Relaxed structures from a DFT study of Pt on Ga's site in GaN (P63mc)

They can include metastable forms, forms that only their symmetry keeps from distorting, and reference structures, such as a clean host or a free molecule. Many lattices were held, and may come from another functional.

A supercell with the defect (35 Ga, 36 N and 1 Pt atoms, charge -1, net moment 2 μB), relaxed in r2SCAN:
72
Lattice="9.567 0 0 4.7835 8.2853 0 0 0 10.3854" pbc="T T T"
Pt 9.572 1.844 0.318
N 3.188 1.835 1.953
N 6.373 1.835 1.954
N 4.781 4.6 1.956
N 7.972 4.604 1.954
N 11.157 4.604 1.954
N 6.379 7.362 1.953
N 9.564 7.362 1.952
N 12.749 7.362 1.954
N 9.563 1.838 2.386
Ga 1.626 0.898 2.644
Ga 4.781 0.919 2.586
Ga 7.934 0.898 2.645
Ga 3.181 3.677 2.587
Ga 6.38 3.677 2.587
Ga 9.564 3.72 2.644
Ga 4.781 6.448 2.587
Ga 7.969 6.441 2.586
Ga 11.159 6.441 2.586
N 4.786 0.92 4.543
N 3.193 3.685 4.544
N 6.38 3.685 4.544
N 4.786 6.445 4.544
N 7.977 6.448 4.543
N 11.162 6.448 4.543
N 1.632 0.903 4.6
N 7.94 0.902 4.601
N 9.57 3.725 4.601
Ga 9.569 1.844 5.138
Ga 3.206 1.847 5.202
Ga 6.366 1.847 5.203
Ga 4.786 4.606 5.189
Ga 7.965 4.616 5.203
Ga 11.174 4.616 5.203
Ga 6.385 7.354 5.203
Ga 9.569 7.367 5.193
Ga 12.754 7.353 5.203
N 3.2 1.848 7.142
N 6.362 1.848 7.143
N 9.564 1.839 7.101
N 4.781 4.6 7.146
N 7.955 4.607 7.143
N 11.174 4.607 7.143
N 6.374 7.345 7.142
N 12.755 7.346 7.143
N 9.564 7.362 7.151
Ga 1.584 0.923 7.754
Ga 4.781 0.921 7.804
Ga 7.978 0.923 7.755
Ga 3.187 3.681 7.794
Ga 6.375 3.681 7.794
Ga 9.564 3.67 7.754
Ga 4.781 6.441 7.794
Ga 7.967 6.44 7.804
Ga 11.161 6.44 7.804
N 1.674 0.879 9.652
N 7.9 0.88 9.654
N 3.195 3.687 9.748
N 6.378 3.687 9.748
N 9.57 3.773 9.653
N 4.786 6.443 9.748
N 4.787 0.928 9.754
N 7.971 6.444 9.754
N 11.169 6.444 9.754
Ga 3.168 1.838 10.372
Ga 6.404 1.838 10.373
Ga 4.786 4.606 10.384
Ga 7.992 4.588 10.373
Ga 11.148 4.588 10.372
Ga 6.374 7.391 10.372
Ga 9.57 7.367 10.376
Ga 12.765 7.391 10.373

A supercell with the defect (95 Ga, 96 N and 1 Pt atoms, charge -1, net moment 2 μB), relaxed in r2SCAN:
192
Lattice="12.756 0 0 6.378 11.047 0 0 0 15.5782" pbc="T T T"
Ga 7.978 4.601 -0.001
Pt 12.762 1.839 0.319
N 3.193 1.836 1.958
N 6.377 1.843 1.957
N 9.56 1.837 1.959
N 4.78 4.601 1.958
N 7.974 4.601 1.958
N 11.161 4.61 1.96
N 14.348 4.609 1.959
N 6.377 7.368 1.958
N 9.565 7.364 1.957
N 12.755 7.365 1.956
N 15.946 7.363 1.957
N 7.978 10.124 1.959
N 11.161 10.126 1.956
N 14.349 10.126 1.956
N 17.532 10.124 1.959
N 12.752 1.843 2.388
Ga 1.627 0.901 2.649
Ga 4.785 0.922 2.592
Ga 7.968 0.922 2.592
Ga 3.18 3.677 2.594
Ga 6.377 3.683 2.592
Ga 9.574 3.677 2.594
Ga 4.783 6.444 2.592
Ga 7.971 6.444 2.592
Ga 11.158 6.446 2.592
Ga 14.352 6.446 2.592
Ga 6.377 9.215 2.594
Ga 9.566 9.203 2.592
Ga 12.755 9.206 2.59
Ga 15.944 9.202 2.592
Ga 11.124 0.9 2.65
Ga 12.755 3.724 2.651
N 1.629 0.902 4.612
N 4.789 0.921 4.553
N 7.967 0.921 4.553
N 11.127 0.902 4.613
N 3.189 3.683 4.556
N 6.379 3.683 4.551
N 9.568 3.683 4.557
N 12.757 3.723 4.613
N 4.784 6.445 4.551
N 7.973 6.445 4.551
N 14.353 6.45 4.553
N 11.16 6.45 4.553
N 6.378 9.207 4.557
N 9.571 9.202 4.553
N 12.756 9.207 4.55
N 15.942 9.202 4.553
Ga 3.202 1.843 5.21
Ga 6.378 1.842 5.191
Ga 9.554 1.843 5.211
Ga 12.756 1.842 5.153
Ga 4.784 4.604 5.189
Ga 7.973 4.604 5.189
Ga 11.154 4.615 5.21
Ga 14.359 4.614 5.21
Ga 6.379 7.365 5.189
Ga 9.568 7.366 5.191
Ga 12.757 7.366 5.189
Ga 15.945 7.366 5.191
Ga 7.978 10.116 5.21
Ga 11.163 10.127 5.189
Ga 14.35 10.127 5.189
Ga 17.534 10.115 5.21
N 6.377 1.842 7.148
N 12.755 1.841 7.135
N 4.786 4.604 7.146
N 7.968 4.604 7.146
N 6.377 7.36 7.146
N 9.565 7.364 7.148
N 12.755 7.365 7.147
N 15.945 7.363 7.148
N 11.162 10.125 7.147
N 14.349 10.125 7.147
N 3.197 1.845 7.161
N 9.557 1.845 7.162
N 11.152 4.609 7.162
N 14.358 4.608 7.162
N 7.973 10.116 7.161
N 17.537 10.116 7.162
Ga 1.591 0.922 7.775
Ga 4.787 0.918 7.792
Ga 7.968 0.918 7.792
Ga 11.162 0.921 7.775
Ga 3.194 3.685 7.792
Ga 6.377 3.682 7.789
Ga 9.56 3.685 7.792
Ga 12.755 3.679 7.775
Ga 4.783 6.443 7.789
Ga 7.972 6.444 7.789
Ga 11.16 6.448 7.793
Ga 14.35 6.448 7.792
Ga 6.377 9.199 7.792
Ga 9.57 9.203 7.792
Ga 12.755 9.205 7.79
Ga 15.941 9.203 7.792
N 1.599 0.919 9.73
N 4.79 0.918 9.743
N 7.968 0.918 9.744
N 11.158 0.919 9.73
N 3.196 3.686 9.74
N 6.379 3.683 9.745
N 9.562 3.686 9.74
N 12.757 3.687 9.73
N 4.784 6.445 9.745
N 7.974 6.445 9.745
N 11.163 6.45 9.744
N 14.351 6.45 9.744
N 6.379 9.2 9.74
N 9.574 9.203 9.743
N 12.757 9.206 9.746
N 15.94 9.203 9.744
Ga 3.193 1.843 10.374
Ga 6.379 1.841 10.391
Ga 9.565 1.843 10.374
Ga 12.757 1.842 10.362
Ga 4.785 4.604 10.39
Ga 7.973 4.604 10.39
Ga 11.16 4.605 10.375
Ga 14.354 4.605 10.375
Ga 6.379 7.365 10.39
Ga 9.569 7.365 10.391
Ga 12.757 7.366 10.391
Ga 15.946 7.365 10.391
Ga 7.974 10.124 10.374
Ga 11.163 10.127 10.391
Ga 14.351 10.127 10.391
Ga 17.54 10.124 10.374
N 3.197 1.847 12.317
N 6.378 1.841 12.343
N 9.559 1.846 12.318
N 12.755 1.84 12.302
N 4.785 4.603 12.343
N 7.97 4.603 12.343
N 11.152 4.605 12.318
N 14.359 4.605 12.318
N 6.378 7.362 12.343
N 9.567 7.364 12.344
N 12.756 7.363 12.345
N 15.944 7.364 12.344
N 7.971 10.115 12.317
N 11.161 10.126 12.344
N 14.351 10.126 12.345
N 17.54 10.116 12.317
Ga 1.589 0.922 12.95
Ga 4.777 0.924 12.985
Ga 7.978 0.924 12.986
Ga 11.166 0.922 12.953
Ga 3.184 3.679 12.978
Ga 6.378 3.681 12.986
Ga 9.571 3.679 12.978
Ga 12.756 3.674 12.954
Ga 4.783 6.444 12.985
Ga 7.973 6.444 12.985
Ga 11.161 6.435 12.987
Ga 14.35 6.435 12.986
Ga 6.377 9.21 12.977
Ga 9.56 9.209 12.986
Ga 12.755 9.205 12.987
Ga 15.951 9.208 12.986
N 1.677 0.873 14.845
N 11.083 0.874 14.85
N 4.79 0.925 14.94
N 7.967 0.925 14.94
N 3.192 3.684 14.935
N 6.379 3.686 14.941
N 9.566 3.684 14.935
N 12.757 3.773 14.851
N 4.786 6.443 14.941
N 7.971 6.443 14.941
N 11.156 6.447 14.94
N 14.358 6.447 14.94
N 6.379 9.204 14.934
N 9.568 9.199 14.94
N 12.757 9.206 14.942
N 15.946 9.199 14.94
Ga 3.165 1.837 15.569
Ga 6.379 1.842 15.576
Ga 9.592 1.837 15.57
Ga 4.78 4.601 15.577
Ga 11.178 4.585 15.57
Ga 14.335 4.584 15.57
Ga 6.379 7.371 15.577
Ga 9.568 7.365 15.576
Ga 12.756 7.359 15.573
Ga 15.945 7.365 15.576
Ga 7.966 10.149 15.568
Ga 11.157 10.13 15.572
Ga 14.356 10.13 15.573
Ga 17.548 10.149 15.57

A supercell with the defect (35 Ga, 36 N and 1 Pt atoms, charge -1, net moment 2 μB), relaxed in HSE06 with r2SCAN's correction to the forces for the k-mesh:
72
Lattice="9.5511 0 0 4.7755 8.2715 0 0 0 10.3603" pbc="T T T"
Pt 9.546 1.916 0.255
N 7.964 4.582 1.945
N 11.135 4.584 1.946
N 9.549 7.345 1.95
N 3.184 1.825 1.956
N 6.367 1.825 1.954
N 4.773 4.588 1.953
N 6.372 7.337 1.956
N 12.727 7.339 1.954
N 9.557 1.784 2.341
Ga 1.628 0.881 2.647
Ga 4.776 0.913 2.583
Ga 7.927 0.883 2.643
Ga 3.177 3.665 2.579
Ga 6.371 3.665 2.578
Ga 9.551 3.674 2.624
Ga 4.774 6.432 2.585
Ga 7.961 6.419 2.578
Ga 11.139 6.42 2.577
N 4.779 0.916 4.538
N 3.19 3.674 4.534
N 6.368 3.675 4.532
N 4.779 6.433 4.54
N 7.965 6.433 4.533
N 11.144 6.433 4.532
N 1.632 0.897 4.598
N 7.928 0.898 4.595
N 9.554 3.703 4.579
Ga 9.555 1.83 5.135
Ga 3.2 1.84 5.196
Ga 6.358 1.84 5.193
Ga 4.778 4.595 5.177
Ga 7.953 4.602 5.179
Ga 11.155 4.603 5.179
Ga 6.376 7.339 5.198
Ga 12.732 7.339 5.195
Ga 9.554 7.351 5.18
N 3.192 1.846 7.134
N 6.352 1.847 7.13
N 9.548 1.84 7.092
N 4.772 4.596 7.131
N 7.935 4.606 7.113
N 11.16 4.605 7.114
N 6.362 7.342 7.136
N 12.734 7.341 7.133
N 9.548 7.351 7.135
Ga 9.547 3.681 7.714
Ga 1.578 0.929 7.757
Ga 4.773 0.922 7.786
Ga 7.965 0.928 7.75
Ga 3.181 3.678 7.774
Ga 6.363 3.678 7.773
Ga 4.772 6.434 7.779
Ga 7.953 6.432 7.784
Ga 11.144 6.432 7.783
N 9.55 3.816 9.592
N 1.665 0.888 9.661
N 4.777 0.929 9.732
N 7.885 0.888 9.65
N 3.189 3.684 9.725
N 6.364 3.685 9.724
N 4.778 6.438 9.729
N 7.953 6.446 9.731
N 11.153 6.445 9.73
Ga 7.974 4.594 10.338
Ga 11.128 4.592 10.338
Ga 3.169 1.839 10.354
Ga 6.385 1.839 10.351
Ga 4.776 4.603 10.359
Ga 6.361 7.383 10.356
Ga 9.553 7.357 10.351
Ga 12.744 7.384 10.353

A supercell with the defect (35 Ga, 36 N and 1 Pt atoms, charge -1, net moment 2 μB), relaxed in PBEsol with r2SCAN's correction to the forces for the k-mesh:
72
Lattice="9.5416 0 0 4.7708 8.2633 0 0 0 10.3637" pbc="T T T"
Ga 4.774 4.593 0
Pt 9.544 1.839 0.326
N 3.181 1.83 1.949
N 6.355 1.83 1.949
N 7.949 4.593 1.949
N 11.128 4.593 1.949
N 6.363 7.341 1.949
N 9.539 7.342 1.948
N 12.715 7.341 1.949
N 4.768 4.588 1.952
N 9.539 1.833 2.374
Ga 1.623 0.895 2.633
Ga 4.768 0.916 2.581
Ga 7.913 0.895 2.633
Ga 3.172 3.667 2.582
Ga 6.364 3.667 2.582
Ga 9.539 3.712 2.633
Ga 4.768 6.431 2.582
Ga 7.948 6.424 2.581
Ga 11.13 6.424 2.581
N 4.774 0.918 4.534
N 3.184 3.676 4.534
N 6.363 3.676 4.534
N 4.774 6.429 4.534
N 7.957 6.431 4.534
N 11.133 6.431 4.534
N 1.628 0.9 4.588
N 7.92 0.9 4.588
N 9.545 3.716 4.588
Ga 9.544 1.839 5.124
Ga 3.197 1.842 5.192
Ga 6.35 1.842 5.192
Ga 4.774 4.593 5.178
Ga 7.945 4.604 5.192
Ga 11.144 4.604 5.192
Ga 6.368 7.335 5.192
Ga 9.544 7.348 5.183
Ga 12.721 7.335 5.192
N 3.191 1.843 7.128
N 6.345 1.843 7.128
N 9.539 1.833 7.083
N 4.768 4.588 7.13
N 7.934 4.595 7.128
N 11.143 4.595 7.128
N 6.357 7.326 7.128
N 9.539 7.342 7.136
N 12.721 7.326 7.128
Ga 1.578 0.921 7.738
Ga 7.958 0.921 7.738
Ga 9.539 3.659 7.738
Ga 4.768 0.919 7.789
Ga 3.179 3.671 7.779
Ga 6.357 3.671 7.779
Ga 4.768 6.423 7.779
Ga 7.946 6.423 7.789
Ga 11.132 6.423 7.789
N 1.655 0.885 9.636
N 7.893 0.885 9.636
N 9.545 3.746 9.636
N 4.774 0.926 9.735
N 3.188 3.677 9.727
N 6.36 3.677 9.727
N 4.774 6.425 9.727
N 7.95 6.427 9.735
N 11.14 6.427 9.735
Ga 3.155 1.835 10.353
Ga 6.392 1.835 10.353
Ga 7.972 4.571 10.353
Ga 11.117 4.571 10.353
Ga 9.544 7.348 10.355
Ga 6.353 7.374 10.353
Ga 12.735 7.374 10.353
